Ti2SiMoC4 (P3m1)
functional: DFT (PBEsol)
formation energy per atom: 0.05 eV atom⁻¹

LiGaMn2O6 (R3), spins ferromagnetic
functional: DFT (PBEsol)
volume: 9.1 Å³ per atom

Ca2Pd2TeSeO12 (C2)
functional: DFT (PBEsol)
average electron effective mass: 2.66 m0

Al7As3Sb4 (R3m)
functional: r2SCAN meta-GGA
formation energy per atom: -0.37 eV atom⁻¹

ScCuF6 (R-3m)
functional: r2SCAN meta-GGA
lowest zone-center optical phonon frequency (negative if imaginary): -210.7 cm^-1

scandium sesquitelluride (Sc2Te3) (Fddd), at 1.5 GPa
functional: DFT (PBEsol)
volume: 27.5 Å³ per atom
experimental value: Sc2Te3 (Fddd) at ambient pressure: volume = 29.41 Å³/atom (298 K, diffraction)

Ru2Co3Ni2 (R3m)
functional: r2SCAN meta-GGA
remark: not the ground state
a-axis lattice constant: 2.565 angstrom
lattice constant c: 43.46 angstrom
crystallographic density Dx: 9.986 g/cm3
nearest-neighbor distance averaged over all atoms: 2.503 angstrom

Au (Fm-3m)
functional: AM05
density of states N(E) averaged over approximately EF ± 0.2 eV: 0.291 states/eV per atom
avg. Fermi velocity vF: 13.23 10⁵ m/s

BaSr2Lu2O6 (I4/mmm), on the lattice of BaSr2Sc2O6
functional: DFT-LDA
computed Eg^dir: 2.502 eV

PbH3Br (Cmc2_1), at 5 GPa
functional: rev-vdW-DF2
computed Eg^dir: 3.000 eV

YSc2S3 (P-3m1), -3% uniaxial strain along [11-20]
functional: MACE-MPA-0 (machine-learned potential)
E_strain: 5.946 meV/atom
σ (uniaxial, tension positive): -3.467 GPa

BaCoBi2 (Cmcm), spins alternating (100) planes
functional: DFT (PBEsol)
computed band gap: 0.00 eV

In2AgAu3Sn3 (P3m1)
functional: vdW-DF-C09
formation energy per atom: -0.09 eV atom⁻¹

Cu3Bi (P6_3/mmc)
functional: SCAN
computed band gap: 0.00 eV

MgPtGa (P63/mmc)
functional: HSE06 hybrid DFT
remark: doubtful: it includes the strain energy of another functional's geometry
energy difference ΔE with respect to the I4mm phase: -56.33 meV/atom

Pb2SiGe2 (Cm), +2% uniaxial strain along [100], other dimensions held
functional: r2SCAN meta-GGA
remark: doubtful: the k-mesh, or the interpolation on it, may be too coarse
density of states N(E) averaged over approximately EF ± 0.2 eV: 0.152 states/eV per atom